| compound | symmetry | system | theory | remark | result | observed |
|---|---|---|---|---|---|---|
| ordered In0.6Ga0.4As | I-4m2 | - | DFT (PBEsol) | - | formation energy per atom -0.22 eV atom⁻¹ | - |
| N | P-1 | - | B3PW91 | - | computed E_g^dir 9.507 eV | N2 (Pa-3): optical gap 8.5 eV (film, 6 K, VUV absorption) |
| MgGaF5 | C2/c | -1.2% biaxial strain in the (100) plane | DFT (r2SCAN) | - | effective mass of electrons 0.57 m_0 | - |
| Tl4HClBr2 | P2/m | on the lattice of Cs4HClBr2 | DFT (r2SCAN) | doubtful | harmonic average of the effective mass of holes over crystal directions 1.432 m_0 | - |
| C6H5FN2 | P-1 | - | DFT-LDA | - | computed bandgap 3.29 eV | - |
| ScNi | Pm-3m | - | DFT-LDA | - | electronic density of states near the Fermi level (within about 0.2 eV) 0.622 states/eV per atom; average v_F 6.269 10⁵ m/s | - |
| Cd2MgF6 | P-31m | - | CHGNet 0.3.0 (machine-learned potential) | - | elastic stiffness c44 27.25 GPa; isotropic Poisson ratio (VRH) 0.377; longitudinal wave velocity of the polycrystalline aggregate 4.735 km s⁻¹; polycrystalline shear wave velocity 2.105 km s⁻¹; Θ_D (elastic) 294.5 K | - |
| CS2 | P42/mnm | at 2 GPa | evGW0@r2SCAN | - | computed bandgap 5.00 eV | - |
| CoRh2MgC | P4/mmm | - | hybrid DFT (HSE06) | doubtful | mean atomic volume 12.6 Å³ per atom | - |
| InAl4PSb4 | I-4 | at 1 GPa | HSEsol | - | computed bandgap 1.69 eV | - |
| BiBa5AsO2 | Cm | on the lattice of Ba5BiSbO2 | DFT (r2SCAN) | - | computed E_g^dir 1.388 eV | - |
| PdSr2H4 | I4/mmm | - | DFT (PBEsol) | without LO-TO splitting | highest phonon wavenumber at q = 0 (without LO–TO splitting) 1758 cm⁻¹ | - |